DFT (r2SCAN) run on K₂ThO₃ (space group C2/c) finished: elongation of the equilibrium shape = 1.001, flatness of the equilibrium shape = 1.14, share of the equilibrium shape on its main form of face = 58 %, mean surface energy of the equilibrium shape = 0.56 J/m², formation energy of a 5 nm particle = -2.719 eV per atom, sphericity of the equilibrium shape = 0.84
G₀W₀@r2SCAN (with r2SCAN's spin-orbit coupling added) run on Y₃GaO₆ (space group Cmc2₁) finished: calculated least direct gap by G0W0 with spin-orbit coupling = 6.18 eV, calculated excess of the least direct gap over the band gap by G0W0 with spin-orbit coupling = 0.15 eV
r2SCANh run on YSc₇In₂₄S₄₈ (space group R3) finished: volume = 22.0 Å³/atom
r2SCAN+D4 run on Zr3N4 (space group Pnma) finished: volume = 12.3 Å³/atom [experiment: Zr3N4 (I-43d): volume = 10.94 Å³/atom (diffraction)]
hybrid DFT (HSE06) run on MgZnSeS (space group P3m1) finished: calculated band gap = 3.05 eV
a learned potential run on ZnBeTe₂ (space group I-42d), pair: Be Zn finished: cost of the cheapest exchange of two atoms by a learned potential, in cells that it relaxed and DFT didn't = 0.15 eV, height of the lowest other order in the smallest cells, or in any if it lies clearly below the crystal, by a learned potential, in cells that it relaxed and DFT didn't = 7 meV per atom
DFT (r2SCAN) run on Hf₂Co₃Ni₄ (space group Fmmm) finished: formation energy = -0.34 eV/atom
DFT (r2SCAN) run on SrHg₂O₂Cl₂ (space group P2₁/c) finished: magnetic moment = 0.00 μB/atom
DFT (r2SCAN) run on Ac2BiTe (space group Pmmn) finished: density = 8.32 g/cm³, energy above competing phases = 1 meV/atom, cohesive energy = 4.45 eV/atom, states at Fermi level = 0.40 per eV per atom
hybrid DFT (HSE06) run on Tl3(CO3)F (space group P63/m) finished: calculated least direct gap = 4.00 eV, calculated band gap with spin-orbit coupling = 3.43 eV
HSE06 (on a learned potential's structures, which DFT didn't relax again where its forces were small, with any size correction from that potential's own relaxations, and in HSE06's lattice) run on Ba₈HfTi₇O₂₄ (space group I4mm) (remark: here with no correction for the supercell's size) finished: migration barrier for interstitial Cu along the easiest path, by HSE06 = 0.713 eV
DFT (r2SCAN) run on GdGaO3 (space group Pnma), interstitial F finished: volume that one added F atom takes up = 12.4 Å³, change of the cell's net moment with one F atom added = 1 μB